Calculated properties

LDA gives NiSn2 intermetallic [Fm-3m, #225] a V/N of 19.2 A^3/atom. SevenNet-0 (machine-learned potential) gives ordered ZnS0.4Se0.2Te0.4 [Cm, #8] a V/N of 24.4 A^3/atom. HSE06+D3(BJ) predicts that PtS2SnTe2 [P2/m, #10] (-1.2% [100] uniaxial strain) has a V/N of 23.6 A^3/atom. HISS gives Ni3Si [Pm-3m] a V/N of 10.2 A^3/atom. LDA predicts that BaSr4O5 [C2/m] has a V/N of 17.0 A^3/atom. LDA predicts that LaH2I [R-3m] has a V/N of 19.4 A^3/atom. PET-OMat-S (machine-learned potential) gives ZnInAlS4 (zinc indium aluminum sulfide) [I-4, #82] ((100)-plane biaxial strain: +1.5%) a V/N of 23.7 A^3/atom. GGA-PBEsol predicts that B2Ba2CaO6 [R-3m, #166] has a V/N of 13.6 A^3/atom. As measured, B2Ba2CaO6 (C2/m) has a volume of 13.76 Å³/atom (diffraction). EAM (force field) predicts that AgCu2Al intermetallic [P-6m2, #187] has a V/N of 14.6 A^3/atom. PET-OMat-S (machine-learned potential) gives ordered Sr0.5Ca0.5NiSi [P4mm, #99] (remark: doubtful: it relaxed to a cell whose proportions differ from the given one's by over 8%) a V/N of 21.2 A^3/atom. rigid-ion Morse (force field) gives Li2SnO3 (lithium tin oxide) [Cmmm, #65] a V/N of 10.4 A^3/atom. GGA-PBEsol gives Hf2TiPt9 intermetallic [P-3m1, #164] ((0001)-plane biaxial strain: -1.5%) a V/N of 15.2 A^3/atom.